DFT results

At the r2SCAN level, ZrTaV2O6 (R3) shows a ρ of 6.802 g/cm^3, a mean nearest-neighbor separation of 2.052 Å, a lattice parameter a of 5.229 Å, a length of lattice vector c of 14.54 Å and a mean distance between the zirconium site and the 6 closest atoms of 2.140 Å. According to PET-MAD-S 1.6 (machine-learned potential), BaRa2Ga3Si3H3 (R3) (remark: without LO-TO splitting) has an ω_max(Γ) of 1157 cm-1. At the rev-vdW-DF2 level, SnSb2Te4 (R-3m) shows a V/N of 32.6 Å3/atom. As measured, it has a volume of 31.94 Å³/atom (diffraction). At the PBEsol level, PbGeSi (P-3m1) (+2.4% biaxial strain in the (0001) plane) shows a V/N of 26.5 Å3/atom. At the r2SCAN level, rock-salt tantalum(IV) carbide (Fm-3m) shows a lattice parameter a of 4.468 Å, a ρ of 14.37 g/cm^3, a mean nearest-neighbor separation of 2.234 Å, a minimum first-shell coordination distance d_min of C of 2.234 Å and a longest C–neighbour distance in the first coordination sphere of 2.234 Å. When it is measured, a = 4.455 Å (B1 (NaCl), MC_x) and the density is 14.48 g/cm³ (fcc). At the PET-OMat-S (machine-learned potential) level, Ru3Co2Rh3 (Pmm2) (at 2.5 GPa) shows a V/N of 13.0 Å3/atom. According to vdW-DF, RuIr3O8 (Immm) (-3% biaxial strain in the (100) plane) has a theoretical bandgap energy of 0.00 eV. At the BLYP level, TlPtF3 (Pm-3m) shows a V/N of 17.9 Å3/atom. At the HSE06 level, BeK2F4 (I-42m) shows a theoretical direct band gap of 8.779 eV and a median optical transition energy E_med of 20.80 eV. According to r2SCAN, Ta5Nb2 (I4/mmm) has a lattice parameter a of 3.303 Å, a length of lattice vector c of 23.18 Å, a ρ of 14.32 g/cm^3 and a mean nearest-neighbor separation of 2.859 Å. According to HSE06, La2Pd4Al3Si (P-4m2) (remark: doubtful) has a N(E) within ~0.2 eV of EF of 0.484 states/eV per atom. At the PBEsol level, Sc6CSb (R-3) shows a V/N of 20.5 Å3/atom. According to r2SCAN, Mo4Ru5Ag (C2/m) has a N(E) within ~0.2 eV of EF of 0.679 states/eV per atom. According to r2SCAN, Ta16Cu2Au2AlGa3 (I422) (at 4.5 GPa) has a N(E) within ~0.4 eV of EF of 0.599 states/eV per atom. According to vdW-DF, Hf3CrAl2C2 (P3m1) (remark: doubtful: the average over energy may be far from the value at the Fermi level itself, and can even change the other way) has a N(E) within ~0.2 eV of EF of 0.449 states/eV per atom. At the PBEsol level, Li2TiF6 (P42/mnm) shows a direction-averaged hole mass mh (harmonic mean) of 3.585 m₀. At the PET-MAD-S 1.6 (machine-learned potential) level, Au5Cu3 (I4mm) shows a V/N of 15.5 Å3/atom. At the PBEsol level, Rb2SnCl4 (C2/m) shows a direction-averaged hole mass mh (harmonic mean) of 1.842 m₀. At the HSE06 level, TiPtAl2 (P4/mmm) (on the lattice of TiNiAl2) shows a theoretical bandgap energy of 0.00 eV. At the r²SCAN+SOC level, cubic SrVO3 shows a N(E) within ~0.2 eV of EF of 0.294 states/eV per atom, a highest spin magnetic moment among all atomic sites of 1.014 μ_B and a magnitude of the largest atomic orbital magnetic moment of 0.023 μ_B. At the PBEsol level, MgMoMn2B4 (Pmmm) shows a V/N of 9.5 Å3/atom. At the r2SCAN level, NaCrTe2 (P-3m1) shows a bulk modulus B0 of 39 GPa. At the PBEsol level, Ta2Co2AlSb (I-42d) shows a theoretical direct band gap of 0.910 eV. According to PBEsol, Fe2YO (Imma) has a N(E) within ~0.2 eV of EF of 0.542 states/eV per atom, a degree of spin polarisation around EF of -43.55 % and a highest spin magnetic moment among all atomic sites of 0.980 μ_B.